Simulation summary

| crystal | symmetry | case | method | remark | result | experiment |
|---|---|---|---|---|---|---|
| MnSnS3 | P21/m | spins alternating (010) planes | rev-vdW-DF2 | - | net moment 0.0 μB/atom | - |
| AgSbS16F6 | C2/c | at 0.5 GPa | rVV10 | - | theoretical band gap 2.3 eV | - |
| WTi2Si2C5 | R3m | at 2.5 GPa | r²SCAN | - | density of states within about 0.2 eV of the Fermi level 0.322 states/eV per atom | - |
| Y$_{3}$ScO$_{6}$ | R3 | uniaxial strain ε = -0.8% along [0001] | AK13 | - | theoretical band gap 5.4 eV | - |
| CrFeIr$_{2}$ | Pmmm | (001) plane strained biaxially by +2% | HISS | doubtful: the run may have ended in a false, metastable or unconverged electronic or spin state | largest spin moment on one atom 3.583 μB | - |
| C$_{4}$H$_{12}$CuN$_{2}$O$_{4}$ | P2$_{1}$/c | under 1 GPa | r²SCAN+D3(BJ) | - | volume 8 Å³/atom | C4H12CuN2O4 (P21/c) at ambient pressure: volume 8.71 Å³/atom (295 K, diffraction) |
| Pt$_{2}$NiGe | Fmmm | - | r²SCAN | - | volume 14 Å³/atom | - |
| Na$_{2}$Ba$_{2}$UO$_{2}$S$_{4}$ | P-1 | (001) plane strained biaxially by +4.5% | HSE | - | theoretical smallest direct gap 2.695 eV | - |
| KSnSb | P6$_{3}$mc | - | r²SCAN | - | lattice constant a 4.416 Å; lattice constant c 13.10 Å; density 4.198 g/cm³; mean distance to the nearest neighbour 3.132 Å | a = 4.35, c = 13.141 Å (diffraction) |
| Ta$_{5}$VCr$_{2}$ | I4/mmm | (110) plane strained biaxially by +1.5% | HSEsol | - | volume 16 Å³/atom | - |
| Li$_{2}$HgSiS$_{2}$Se$_{2}$ | Fmm2 | - | HSE | doubtful | hole mass (harmonic mean over directions) 0.963 m_e | - |
| La$_{2}$AsTe | P6$_{3}$/mmc | - | GGA-PBEsol | - | density of states within about 0.2 eV of the Fermi level 0.532 states/eV per atom; shear modulus (Hill average) 33.99 GPa; Young's modulus (Hill average) 86.97 GPa; elastic constant C11 95.61 GPa; elastic constant C12 43.50 GPa; elastic constant C13 51.80 GPa | - |
| Ir$_{7}$Mn$_{2}$ | P-31m | - | PET-OMat-S (machine-learned potential) | not the ground state | bulk modulus 230 GPa | - |
| K$_{4}$Au$_{2}$PBi | Amm2 | uniaxial strain ε = +1% along [100] | PET-OMAD-S (machine-learned potential) | - | energy relative to the unstrained cell 0.178 meV/atom; uniaxial stress, positive in tension 0.142 GPa | - |
| CoPt$_{2}$Pd$_{3}$ | R32 | - | EAM (force field) | - | elastic constant C44 45.24 GPa; Poisson's ratio (Hill average) 0.379; longitudinal speed of sound in a polycrystal 4.650 km/s; transverse speed of sound in a polycrystal 2.054 km/s; elastic Debye temperature 285.0 K | - |
| Pt$_{4}$S$_{5}$Te$_{3}$ | Pm | - | vdW-DF-C09 | - | theoretical band gap 0.0 eV | - |